DFT results

| compound | space group | case | functional | remark | calculated minimum vertical band gap [eV] | measured |
|---|---|---|---|---|---|---|
| trigonal Zn2AsI | No. 156 | (11-20) face, 4.2 Å film | HSE06@PBE | - | 3.681 | - |
| monoclinic SnGeSTe | No. 8 | (010) face, 8.4 Å film | HSE06@PBE | - | 1.475 | - |
| rhombohedral RbKCl2 | No. 166 | (11-20) face, 6.8 Å film | PBE0@PBE | - | 6.068 | - |
| orthorhombic CdCl2 | No. 58 | (001) face, 5.8 Å film | DFT-HSE06 | - | 3.850 | bulk CdCl2 (R-3m): band gap = 6.4 eV (single crystal, near-normal-incidence reflectance) |
| α-SnO | P4/nmm | sheet, 5 layers | optB88-vdW | - | 1.757 | bulk SnO (P4/nmm): smallest direct gap = 2.27 eV |
| hexagonal CdS | No. 194 | (11-20) face, 11.5 Å film | HSE06@PBE | - | 2.261 | bulk CdS (P63mc): band gap = 2.41 eV |
| B1 AlN | - | (110) face, 5.7 Å film | PBE0@PBE | - | 2.751 | AlN (F-43m): smallest direct gap = 5.93 eV (film, spectroscopic ellipsometry) |
| orthorhombic KAlTi2O6 | No. 38 | - | DFT-PBEsol | - | 3.165 | - |
| trigonal ScAlN2 | No. 156 | - | DFT-HSE06 | - | 4.493 | - |
| rhombohedral Cd2SeTe | No. 160 | (11-20) face, 4.5 Å film | HSE06@PBE | - | 2.654 | - |
| chalcopyrite InGaP2 | No. 122 | (110) face, 8.0 Å film | HSE06@PBE | - | 2.291 | bulk InGaP2 (alloy, F-43m): band gap = 1.9 eV (295 K) |
| cubic Ag2O | - | (111) face, 8.1 Å film | DFT-HSE06 | - | 1.529 | bulk Ag2O (Pn-3m): band gap = 1.35 eV (approximate) |
| rhombohedral Pb4S2SeTe | No. 160 | (11-20) face, 4.4 Å film | r²SCAN0 | - | 2.992 | - |
| tetragonal BaSrHf2O6 | No. 121 | (100) face, 8.8 Å film | DFT-PBE | doubtful | 3.550 | - |
| LaLuY2O6 | Cm | - | DFT-r2SCAN | - | 4.668 | - |
| tetragonal YSc3InN5 | No. 107 | (110) face, 6.9 Å film | HSE06+D3(BJ) | - | 1.957 | - |
| trigonal Ga2AlAs3 | No. 156 | (11-20) face, 10.0 Å film | HSE06@PBE | - | 1.849 | - |
| ZnSiN2 | R3m | - | HSE06@PBE | - | 2.064 | - |
| tetragonal CsRbSe | No. 129 | (100) face, 11.5 Å film | DFT-PBEsol | - | 1.683 | - |
| quartz (SiO2) | No. 154 | (0001) face, 7.3 Å film | TPSS | - | 4.016 | bulk SiO2 (P42/mnm): optical gap = 8.75 eV (single crystal, 290 K, optical absorption threshold) |
| Al3InP2Sb2 | Cm | (010) surface, 10.6 Å film | DFT-r2SCAN | - | 1.258 | - |
| orthorhombic GeSi5 | No. 44 | (010) face, 17.4 Å film, hydrogen-capped | PBE+D2 | - | 0.818 | - |
| 3C-SiC | - | - | DFT-HSE06 | - | 5.747 | smallest direct gap = 6.0 eV (cubic, 300 K) |
| monoclinic ZrSn2S6 | No. 12 | two-dimensional structure, 1 layer | PBE+D3(BJ) | - | 1.401 | - |